Calculated properties

Q: What does r2SCAN+rVV10 give for Mg2Sn2As3P (No. 5)?
A: The mean atomic volume is 26.7 Å³ per atom.

Task: estimate the r2SCAN meta-GGA result for Chevrel-phase SrMo6S8.
Answer: mean atomic volume 19.4 Å³ per atom
Experimentally, SrMo6S8 (R-3) has a volume of 18.84 Å³/atom (diffraction).

Task: estimate the r2SCAN meta-GGA result for perovskite SmNiO3 (No. 62).
Answer: mean atomic volume 10.8 Å³ per atom
Experiment gives it a volume of 10.96 Å³/atom (diffraction).

Task: estimate the r2SCAN meta-GGA result for tetragonal HfO2.
Answer: mean atomic volume 11.1 Å³ per atom
In experiments on HfO2 (P21/c), the volume is 11.53 Å³/atom (diffraction).

Task: estimate the r2SCAN+U result for a chemically disordered alloy of CaFe0.5Ni0.5Si2O6 (No. 15).
Answer: mean atomic volume 11.1 Å³ per atom

Task: estimate the r2SCAN meta-GGA result for a chemically disordered alloy of Ti2Ga0.75Ge0.25C (No. 194).
Answer: mean atomic volume 13.5 Å³ per atom

Q: What does r2SCAN+rVV10 give for NiTeSe4 (No. 12)?
A: The mean atomic volume is 22.7 Å³ per atom.

Q: What does r2SCAN meta-GGA give for GeSi3O8 (P3221)?
A: The mean atomic volume is 12.8 Å³ per atom.

Q: What does r2SCAN meta-GGA give for a chemically disordered alloy of Al0.208In1.792O3 (No. 167)?
A: The mean atomic volume is 12.3 Å³ per atom.

Task: estimate the r2SCAN+U result for a random alloy of GdV0.125Ga0.875O3 (Pnma).
Answer: mean atomic volume 11.3 Å³ per atom

Task: estimate the r2SCAN+U result for FeP3O11 (No. 15).
Answer: mean atomic volume 13.4 Å³ per atom

Task: estimate the r2SCAN meta-GGA result for a chemically disordered alloy of Ru0.067Y0.933N (No. 225).
Answer: mean atomic volume 14.3 Å³ per atom

Task: estimate the r2SCAN meta-GGA result for UAl2 (No. 227).
Answer: mean atomic volume 19.7 Å³ per atom

Task: estimate the r2SCAN+rVV10 result for HfTa2Te6 (No. 12).
Answer: mean atomic volume 28.2 Å³ per atom

Q: What does r2SCAN meta-GGA give for a random alloy of Ga0.625V0.375N (P63mc)?
A: The mean atomic volume is 11.6 Å³ per atom.

Q: What does r2SCAN+rVV10 give for rock-salt BaS (Fm-3m)?
A: The mean atomic volume is 32.6 Å³ per atom.
In the lab, it shows a volume of 32.58 Å³/atom (diffraction).

Q: What does r2SCAN meta-GGA give for a chemically disordered alloy of Rh0.254Ag0.746 (No. 225)?
A: The mean atomic volume is 16.3 Å³ per atom.

Q: What does r2SCAN meta-GGA give for ordered Ge0.125Si0.875O2 (No. 152)?
A: The mean atomic volume is 12.7 Å³ per atom.

Task: estimate the r2SCAN+rVV10 result for K2Sn(SH)6 (No. 148).
Answer: mean atomic volume 18.9 Å³ per atom

Task: estimate the r2SCAN meta-GGA result for Ti3VC4 (No. 65).
Answer: mean atomic volume 9.8 Å³ per atom

Task: estimate the r2SCAN+U result for a chemically disordered alloy of Fe0.25Ni0.75MoO4 (No. 13).
Answer: mean atomic volume 10.7 Å³ per atom

Task: estimate the r2SCAN meta-GGA result for LiBC (No. 194).
Answer: mean atomic volume 7.6 Å³ per atom

Task: estimate the r2SCAN+rVV10 result for ThS2Cl2 (No. 12).
Answer: mean atomic volume 28.1 Å³ per atom

Task: estimate the r2SCAN meta-GGA result for BaTa6O16 (No. 38).
Answer: mean atomic volume 13.1 Å³ per atom